Calculated properties

CdI2-type nickel(IV) oxide, sheet, 2-layer slab by HSE03 -> calculated Eg^dir 2.704 eV
Ag (metallic silver), (111) face, 4.8 Å thick film by DFT (PBEsol) -> density of electronic states g(E) within roughly 0.2 eV on either side of the Fermi level 0.308 states/eV per atom
Nb4C4N [Cm] by r2SCAN meta-GGA -> density of electronic states g(E) within roughly 0.4 eV on either side of the Fermi level 0.287 states/eV per atom
karrooite (magnesium dititanate), (001) face, 5.1 Å thick film by DFT (PBE) -> mean nearest-neighbor separation 1.825 Å, film thickness (nucleus to nucleus) 4.138 Å, shortest interatomic distance 1.689 Å
hexagonal TiCu [P-6m2], (11-20) face, 8.1 Å thick film by DFT (PBE) -> work function Φ 3.19 eV
CdMgZn2Te4 [Pm] by r2SCAN+D3(BJ) -> largest normal-mode wavenumber at the simulation cell's Brillouin-zone center 268.9 cm-1, enthalpy of mixing ΔH_mix from the Pm end members CdZn3Te4 and CdMg3Te4 14.38 meV/atom
β-LiPb, (110) face, 7.4 Å thick film by PET-OMat-S (machine-learned potential) -> surface energy σ 0.45 J m⁻²
monoclinic SnGe4C [Cm] by DFT (PBEsol) -> cell volume per atom 20.7 A^3/atom
wurtzite boron nitride, (11-20) face, 6.4 Å thick film by revPBE -> ionization energy 6.34 eV
ordered HfSe0.25S1.75, sheet by HSE06 hybrid DFT -> calculated bandgap 1.76 eV
trigonal AlCu2InO4 [P-3m1], (11-20) face, 6.2 Å thick film by HSE06 hybrid DFT -> ionization energy 5.45 eV
β-manganese(IV) oxide, neutral missing Mn atom (V_Mn), supercell of 24 atoms by DFT-LDA -> density of electronic states g(E) within roughly 0.4 eV on either side of the Fermi level 0.482 states/eV per atom, spin polarisation in the vicinity of the Fermi level -15.78 %, net magnetic moment of the simulation cell (spin only) 3.509 μB, largest local spin magnetic moment μ_spin 2.422 μB
tetragonal copper tetraiodomercurate, (101) face, 16.7 Å thick film by DFT (PBE) -> calculated bandgap 0.82 eV; vs expt.: Cu2HgI4 (I-42m): band gap = 1.96 eV (film, optical measurement)
trigonal ordered Mg0.25Zn0.75O [P3m1], neutral native Mg interstitial (Mg_i), biaxially strained by -2% in the (0001) plane, supercell of 32 atoms, pure-element chemical potentials by DFT (PBE) (remark: doubtful: it includes the strain energy of another functional's geometry) -> defect formation enthalpy ΔHf 1.81 eV
monoclinic In2Sn [C2/m], (010) face, 6.7 Å thick film by DFT (PBEsol) -> density of electronic states g(E) within roughly 0.2 eV on either side of the Fermi level 0.513 states/eV per atom
2H-zinc monosulfide, neutral H in an interstitial position (H_i), -0.5% biaxial strain in the (0001) plane, 36-atom supercell by DFT (PBE) (remark: doubtful: the moment doesn't fit the electron count, so bands are partly filled on this k-mesh) -> calculated widest gap in the density of states around EF 1.691 eV, calculated E_LUMO − E_HOMO 0.000 eV; vs expt.: undoped ZnS (P63mc): band gap = 3.87 eV
monoclinic Pd3Sb2Se2 [C2/m] by DFT (PBE) -> average distance from Sb to its 6 nearest neighbors 2.857 Å
tetragonal diiron arsenide [P4/nmm], (100) face, 3.7 Å thick film by DFT (PBE) -> mean nearest-neighbor separation 2.393 Å, film thickness (nucleus to nucleus) 2.716 Å, shortest interatomic distance 2.339 Å
monoclinic TaAs2 (tantalum diarsenide) [C2/m] by r2SCAN meta-GGA -> ΔEf -0.54 eV/atom
tetragonal ordered Si1.5Ge0.5C [I-4m2], N-on-C substitution (N_C), dopant: N, 10% by DFT (PBEsol) -> a-axis length 3.156 Å, cell parameter along the c axis 15.67 Å, mean distance between the dopant and its 4 nearest neighbours 1.891 Å, volumetric strain based on volume per atom -1.527 %
monoclinic Sn2Sb2Se5 [Cm], (010) face, 5.9 Å thick film by r2SCAN meta-GGA -> ionization energy 4.98 eV
α-yttrium trialuminide, Zn-on-Al substitution (Zn_Al), 1 out of 18 by r2SCAN meta-GGA (remark: doubtful: it includes the strain energy of another functional's geometry) -> substitutional energy 0.24 eV
ε-gallium monoselenide, sheet, 2-layer slab by r2SCAN+rVV10 -> electron affinity 3.81 eV; vs expt.: GaSe (phase not stated): electron affinity = 3.35 eV
orthorhombic Ni2CuAl3 [Cmmm] by MACE-MPA-0 (machine-learned potential) -> cell volume per atom 12.3 A^3/atom
BiSbTe3, sheet by HSE06@PBE -> calculated widest gap in the density of states around EF 1.237 eV, calculated E_LUMO − E_HOMO 1.237 eV
rhombohedral BeZn3S4 [R3m], neutral antisite Zn on the Be sublattice (Zn_Be), pure-element reservoirs, 32-atom supercell by r2SCAN meta-GGA -> defect formation enthalpy ΔHf 0.19 eV
MoSi2-type Ti2Pd [I4/mmm] by PET-OMat-S (machine-learned potential) -> cell volume per atom 16.2 A^3/atom; vs expt.: volume = 16.00 Å³/atom (diffraction)
Ga2AsP [Cm], (010) surface, 11.7 Å film by r2SCAN meta-GGA (remark: doubtful: it includes the strain energy of another functional's geometry) -> surface energy σ 0.72 J m⁻²
orthorhombic ScMnNi2P2 [Pmc2_1], (010) face, 6.9 Å thick film by DFT (PBEsol) -> calculated bandgap 0.00 eV
tetragonal TiSiO4 (titanium orthosilicate) [I-4], neutral missing Ti atom (V_Ti), pure-element reservoirs, 24-atom supercell by DFT (PBEsol) (remark: doubtful: it includes the strain energy of another functional's geometry) -> defect formation enthalpy ΔHf 16.73 eV
cubic Y4ZnP4O [P-43m], F-on-O substitution (F_O), 1 out of 4 by SevenNet-0+D3(BJ) (machine-learned potential) -> substitutional energy -0.09 eV
W (wolfram), (111) face, 7.3 Å thick film by WC -> work function Φ 4.36 eV; vs expt.: work function = 4.49 eV (bcc, (111) face, mean of 11 values, field emission)